formula, symmetry, case, experiment, functional, remark, result
indium telluride In3Te4, "R-3m, no. 166", "two-dimensional structure, 1 layer", -, PBE+D3(BJ), -, average nearest-neighbour interatomic distance 2.937 Å; vertical distance between the top and bottom atoms 10.62 Å; lattice parameter a 4.259 Å
Y6Tl2SiC, Fm-3m, -, -, optB88-vdW, -, cell volume per atom 26.9 A^3/atom
NaAgCl2, P4/mmm, "(110) surface, 11.0 Å film", -, HSE06@PBE, -, electron affinity 3.20 eV
ZrGa2-type TiAl2, -, "(010)-oriented surface, 12.1 Å film", -, LDA, -, WF 4.20 eV
zirconium carbide Zr3C2, "R-3c, no. 167", -, -, r2SCAN+rVV10, -, density of electronic states g(E) within roughly 0.4 eV on either side of the Fermi level 0.565 states/eV per atom
N-phase sodium niobate, -, "(11-20)-oriented surface, 10.8 Å film", "bulk NaNbO3 (Pbcm): band gap 3.78 eV (295 K, spectroscopic ellipsometry)", HSE06@PBE, -, computed Eg 4.55 eV
SiC (silicon carbide), "P3m1, no. 156", "B substituting for C (B(C)) (site 3 of 5), 1 in 20", -, PBE, -, "lattice parameter a 3.106 Å; unit-cell parameter c 12.77 Å; doped-site bond distance d_avg, averaged over the 4 nearest neighbours 1.957 Å; change in average atomic volume 1.089 %"
PbGeSSe, "Pmn21, no. 31", -, -, revPBE, -, computed Eg 0.42 eV
ZnSnO3, C2/m, "(001) surface, 7.6 Å film", -, r2SCAN, -, ionization potential (IP) 8.03 eV
potassium thallium iodide KTlI2, "P4/mmm, no. 123", "neutral interstitial Cu atom (Cu(i)), 32-atom cell", -, PBE, -, total magnetization of the cell 1 μ_B; max. atomic spin moment ms 0.139 μ_B
SiS2 (silicon disulfide), "P42/nmc, no. 137", "two-dimensional structure, 3 layers", -, PBE+D3(BJ), -, electron affinity 3.96 eV
Ag-Al compound AgAl, "P-6m2, no. 187", -, -, PBEsol, -, lattice parameter a 2.937 Å; unit-cell parameter c 4.337 Å
Heusler TiNi2Al, -, "(110)-oriented surface, 8.3 Å film", "bulk TiNi2Al (Heusler, Fm-3m): band gap 0 eV (a metal, no gap)", PBEsol, -, computed Eg 0.00 eV
LiFeAs (lithium iron arsenide), -, "(100) slab, about 8 Å thick, with Cd for the outermost Li", -, LDA, -, WF 4.54 eV
ZrHf2TiO8, C222, -, -, LDA+U, doubtful: it includes the strain energy of another functional's geometry, alloy formation enthalpy from the C222 parent compounds ZrTi3O8 and ZrHf3O8 8.684 meV/atom
SnGe2CSi8, "Cm, no. 8", -, -, PBEsol, -, density of electronic states g(E) within roughly 0.4 eV on either side of the Fermi level 0.101 states/eV per atom
WGe2 (tungsten digermanide), "I4/mmm, no. 139", -, -, PET-MAD-S 1.6 (machine-learned potential), -, cell volume per atom 15.0 A^3/atom
potassium lanthanum titanium oxide KLaTi2O6, "I-42m, no. 121", "(100)-oriented surface, 10.9 Å film", -, PBE0, -, electron affinity 2.86 eV
rock-salt ScN, Fm-3m, "(001) surface, 13.5 Å film", -, PBEsol, -, surface energy γ 1.35 J/m2
cesium rubidium silver fluoride Cs2RbAgF6, "Fm-3m, no. 225", "neutral vacancy on the Ag sublattice (V(Ag)), 40-atom cell, from the pure elements", -, PBE, -, ΔEf 5.15 eV
aluminum hafnium zirconium carbide Al4HfZrC5, "Cm, no. 8", "Hg substituting for Al (Hg(Al)) (site 1 of 4), 1 in 12", -, r2SCAN, -, substitutional energy 5.75 eV
BeGeAsP, Pm, "neutral Be-on-Ge antisite (site 2 of 2), 32-atom cell, from the pure elements", -, rSCAN, doubtful: it includes the strain energy of another functional's geometry, ΔEf 0.44 eV
strontium hafnium tin oxide Sr2HfSnO6, "I4/m, no. 87", -, -, PBE, -, computed smallest valence-to-conduction band gap at the same k-point 3.949 eV
SrSnO3 (strontium stannate), "Imma, no. 74", "N substituting for O (N(O)) (3-fold site), 1 in 24", -, WC, -, total magnetization of the cell 1 μ_B; max. atomic spin moment ms 0.700 μ_B